{"formula": "KBa2IO6", "sg": "P21/c", "xc": "r²SCAN", "volume [Å³/atom]": 16}
{"formula": "orthorhombic FeO3Ti", "sg": "Pnc2", "xc": "r2SCAN+U", "volume [Å³/atom]": 10, "observed": "FeO3Ti (R-3): volume 10.53 Å³/atom (diffraction)"}
{"formula": "hexagonal MgSe", "sg": "P63/mmc", "xc": "r2SCAN+rVV10", "volume [Å³/atom]": 24}
{"formula": "tetragonal N6O3U7Yb2", "sg": "I4/mmm", "xc": "r²SCAN", "volume [Å³/atom]": 14}
{"formula": "ZnCo2S4", "sg": "C2/m", "xc": "r²SCAN", "volume [Å³/atom]": 16}
{"formula": "monoclinic ClKO4", "sg": "P21/m", "xc": "r²SCAN", "volume [Å³/atom]": 15, "observed": "ClKO4 (Pnma): volume 14.80 Å³/atom (120 K, diffraction)"}
{"formula": "cubic AlNbNi", "sg": "F-43m", "xc": "PBE", "volume [Å³/atom]": 16}
{"formula": "rhombohedral ClGe2Si7", "sg": "R-3m", "xc": "r2SCAN+rVV10", "volume [Å³/atom]": 22}
{"formula": "hexagonal B6Fe4Nd5Ni15", "sg": "P6/mmm", "xc": "r²SCAN", "volume [Å³/atom]": 13}
{"formula": "rhombohedral GeIrNa2O6", "sg": "R3", "xc": "r²SCAN", "volume [Å³/atom]": 12}
{"formula": "monoclinic CdF5Tl3", "sg": "C2/m", "xc": "r2SCAN+rVV10", "volume [Å³/atom]": 19}
{"formula": "monoclinic LaLiP2", "sg": "P21/m", "xc": "r²SCAN", "volume [Å³/atom]": 20}
{"formula": "Ho3WN4", "sg": "Fm-3m", "case": "no spin", "xc": "r²SCAN", "volume [Å³/atom]": 13}
{"formula": "trigonal Br2MgPtTe2", "sg": "P-3m1", "xc": "r2SCAN+rVV10", "volume [Å³/atom]": 27}
{"formula": "triclinic Hg3O6Re", "sg": "P-1", "xc": "r2SCAN+rVV10", "volume [Å³/atom]": 19}
{"formula": "orthorhombic AlCs4CuTe4", "sg": "I222", "xc": "r²SCAN", "volume [Å³/atom]": 43}
{"formula": "CsRuP", "sg": "P4/nmm", "xc": "r2SCAN+rVV10", "volume [Å³/atom]": 32}
{"formula": "half-Heusler BiLiMg", "xc": "r²SCAN", "volume [Å³/atom]": 26}
{"formula": "Li2Lu2ON2", "sg": "R-3m", "xc": "r²SCAN", "volume [Å³/atom]": 11}
{"formula": "orthorhombic AuRbSe", "sg": "Cmcm", "xc": "HSEsol", "volume [Å³/atom]": 32, "observed": "volume 31.76 Å³/atom (diffraction)"}
{"formula": "Ni(OH)2", "sg": "P-3m1", "xc": "r²SCAN", "volume [Å³/atom]": 8, "observed": "volume 7.80 Å³/atom (293 K, diffraction)"}
{"formula": "CaBe2O3", "sg": "Cmc21", "xc": "r2SCAN0", "volume [Å³/atom]": 9}
{"formula": "orthorhombic AgCeSi2", "sg": "Cmcm", "xc": "PBE", "volume [Å³/atom]": 19}
{"formula": "orthorhombic BiIO2Pd", "sg": "Cmcm", "xc": "r2SCAN+rVV10", "volume [Å³/atom]": 20}
{"formula": "Ho3Hg", "sg": "I-4", "xc": "r²SCAN", "volume [Å³/atom]": 29}
{"formula": "monoclinic Cs2HfSe3", "sg": "C2/m", "xc": "PBE", "volume [Å³/atom]": 43}
{"formula": "triclinic Hf4Lu3Nb3O20", "sg": "P-1", "xc": "PBEsol", "volume [Å³/atom]": 11}
{"formula": "orthorhombic BCrO4Pb", "sg": "Pnma", "xc": "r²SCAN", "volume [Å³/atom]": 12, "observed": "volume 12.00 Å³/atom (diffraction)"}
{"formula": "cubic CdEu2Pb", "sg": "Fm-3m", "xc": "r²SCAN", "volume [Å³/atom]": 31}
{"formula": "tetragonal InNa5S4", "sg": "I-42d", "xc": "r²SCAN", "volume [Å³/atom]": 27}
{"formula": "AgSbO3", "sg": "Fd-3m", "xc": "r2SCAN+rVV10", "volume [Å³/atom]": 13, "observed": "volume 13.44 Å³/atom (298 K, diffraction)"}
{"formula": "tetragonal CoF4Rb2", "sg": "I4/mmm", "xc": "r2SCAN+rVV10", "volume [Å³/atom]": 16}